Comparing methods with experiment: C44

delta-NbN
- calculated, vdW-DF2: 56.6 GPa
- calculated, DFT (LDA): 83.14 GPa
- calculated, DFT-PBE: 74.54 GPa
- experiment: 117 GPa (295 K, neutron scattering)

BaFCl (P4/nmm)
- calculated, SevenNet-l3i5 (machine-learned potential): 15.03 GPa
- calculated, DFT (LDA): 21.64 GPa
- experiment: 20.4 GPa (sound velocities)

zinc-blende GaAs (F-43m)
- calculated, DFT-PBEsol: 54.82 GPa
- calculated, DFT-r2SCAN: 59.46 GPa
- calculated, DFT (LDA): 58.33 GPa
- experiment: 59.4 GPa (at room temperature, on a single crystal)
- experiment: 59.44 GPa (β-ZnS type, single crystal, 298 K)
- experiment: 60 GPa
- experiment: 59.5 GPa (zinc blende, single crystal, 300 K)

β-Sn (I41/amd)
- calculated, PET-OMAD-S (machine-learned potential): 17.01 GPa
- calculated, DFT (LDA): 26.43 GPa
- calculated, DFT-PBEsol: 22.07 GPa
- experiment: 21.93 GPa (white tin, single crystal, 288 K)
- experiment: 22.03 GPa (β-Sn (white), 300 K)
- experiment: 22 GPa (tetragonal, single crystal, 293 K)

B2 TiNi
- calculated, DFT-HSE06: 114 GPa
- calculated, DFT-PBEsol: 52.4 GPa
- calculated, DFT (LDA): 52.2 GPa
- experiment: 40 GPa (B2)

Mg2Si (Fm-3m)
- calculated, DFT-PBE: 45.13 GPa
- calculated, DFT-r2SCAN: 50.41 GPa
- calculated, DFT (LDA): 47.97 GPa
- experiment: 46.4 GPa (sound velocities)

CoPt3 (Pm-3m)
- calculated, DFT (LDA): 143 GPa
- calculated, DFT-r2SCAN: 118 GPa
- calculated, DFT-PBE: 111 GPa
- experiment: 102 GPa (L12 ordered (Cu3Au type), single crystal, 300 K, inelastic neutron scattering)

rock-salt EuTe
- calculated, DFT-PBEsol: 15.9 GPa
- calculated, DFT (LDA): 17 GPa
- calculated, DFT-HSE06: 16.2 GPa
- experiment: 16.3 GPa (single crystal, 77.6 K, ultrasonic velocities)

zinc-blende InP
- calculated, DFT-PBEsol: 43.28 GPa
- calculated, DFT-HSE06: 47.4 GPa
- calculated, PBE0: 48 GPa
- experiment: 46 GPa (cubic ZnS structure)

Mg2Pb (Fm-3m)
- calculated, DFT (LDA): 28.67 GPa
- calculated, DFT-HSE06: 34.7 GPa
- calculated, DFT-r2SCAN: 33.1 GPa
- experiment: 30.9 GPa

MnAl2O4 spinel (Fd-3m)
- calculated, DFT-HSE06: 114 GPa
- calculated, DFT-r2SCAN: 106 GPa
- calculated, DFT (LDA): 87.2 GPa
- experiment: 124.9 GPa (single crystal, Brillouin scattering)

hcp Ho
- calculated, DFT-r2SCAN: 29.3 GPa
- calculated, DFT-PBEsol: 27.5 GPa
- calculated, DFT-PBE: 27.3 GPa
- experiment: 26.1 GPa (hcp, 300 K)